| crystal | symmetry | case | theory | computed band gap [eV] | measured |
|---|---|---|---|---|---|
| tetragonal Y$_2$Ni$_2$Sn(100) surface | P4/mbm | 7.3 Å thick layer | WC | 0.0 | - |
| tetragonal Mn$_4$FePtNi$_4$(110) surface | P4/m | 4.7 Å thick layer | HSE06 hybrid DFT | 0.0 | - |
| monoclinic Re$_2$VSe$_5$Te | Cm | - | rev-vdW-DF2 | 0.0 | - |
| Ca4As2ClI | C2/m | - | HSE06 hybrid DFT | 2.3 | - |
| orthorhombic RhSn$_4$(110) surface | Ccce | 11.1 Å thick layer | mTASK | 0.0 | - |
| HfS₆SnTi | #8 | sheet, 3 layers | HSE06+D3(BJ) | 1.5 | - |
| IrBr3 | C2/m | - | HSE06 hybrid DFT | 2.8 | - |
| tetragonal TiNbMnRu(110) surface | P4mm | 15.0 Å thick layer | HSE06 hybrid DFT | 0.0 | - |
| hexagonal YbNiAl(10$\bar{1}$0) surface | P$\bar{6}$2m | 5.7 Å thick layer | HSE06 hybrid DFT | 0.0 | - |
| rhombohedral Ga$_2$SeS | R3m | sheet, 2 monolayers | HSE06@PBE | 2.6 | - |
| monoclinic MgPb$_4$Se$_5$(010) surface | C2/m | 8.4 Å thick layer | HSEsol | 1.8 | - |
| tetragonal K$_2$TlVSe$_4$ | I$\bar{4}$2m | - | HSE06 hybrid DFT | 2.2 | - |
| NaAgGa2Te4 | I-42m | - | HSE06 hybrid DFT | 0.9 | - |
| TiNb3Ir4Co4 | Imm2 | - | HSE06 hybrid DFT | 0.0 | - |
| LiTiSi$_2$O$_6$ clinopyroxene(110) surface | C2/c | 12.6 Å thick layer | r2SCAN+D3(BJ) | 0.2 | - |
| tetragonal Mg$_2$NiAg(110) surface | P4/mmm | 19.5 Å thick layer | HSE06 hybrid DFT | 0.0 | - |
| rhombohedral Ag₂Cl₆Rh | R-3, rhombohedral | - | DFT-LDA | 0.0 | - |
| monoclinic NbRh(001) surface | P2$_1$/m | 9.7 Å thick layer | r2SCAN meta-GGA | 0.0 | bulk NbRh (phase not stated): band gap = 0 eV (a metal, no gap) |
| Ag9Cu | P2/m | - | HSE06 hybrid DFT | 0.0 | - |
| cubic beryllium carbide | Fm$\bar{3}$m | - | SG4 | 1.0 | - |
| monoclinic ZrTa$_2$WC$_4$ | C2/m | - | HSE06 hybrid DFT | 0.0 | - |
| K2Ir2TeSe3 | Cm | - | HLE17 | 1.3 | - |
| orthorhombic KCd$_2$F$_5$(100) surface | Immm | 3.5 Å thick layer | HISS | 6.5 | - |
| cubic zirconium disulfide(001) surface | Fd$\bar{3}$m | 7.7 Å thick layer | DFT (PBEsol) | 0.5 | bulk ZrS2 (P-3m1): band gap = 1.7 eV |
| tetragonal EuNiGe$_3$ | I4mm | - | HSE06 hybrid DFT | 0.0 | band gap = 0 eV (metallic, no gap) |
| hexagonal TiRh$_3$(10$\bar{1}$1) surface | P6$_3$/mmc | 9.5 Å thick layer | rev-vdW-DF2 | 0.0 | bulk TiRh3 (Pm-3m): band gap = 0 eV (a metal, no gap) |
| tetragonal AgBiOS | P4/nmm | - | HSE06+D3 | 1.4 | band gap = 1.5 eV (tetragonal ZrSiCuAs type, powder, diffuse reflectance UV-Vis) |
| monoclinic vanadyl molybdate(010) surface | Cm | 5.6 Å thick layer | HSE06 hybrid DFT | 0.0 | bulk VMoO5 (P4/n): optical gap = 0.9 eV (direct allowed extrapolation, lower of two edges, photoacoustic spectroscopy) |
| Mg2Pd2Ga3 | - | (001) film, about 12 Å thick (on the ordered crystal's own axes), with In for the outermost Ga | HSE12s | 0.0 | - |
| CaSnO3 | R-3 | - | HISS+SOC | 5.8 | band gap = 4.4 eV (powder, optical absorption) |
| K2NiF4-type Ba$_2$ZrO$_4$ | - | - | SCAN | 3.6 | - |
| tetragonal Er$_2$Ru$_3$AuSn$_2$ | P$\bar{4}$m2 | - | r2SCAN meta-GGA | 0.0 | - |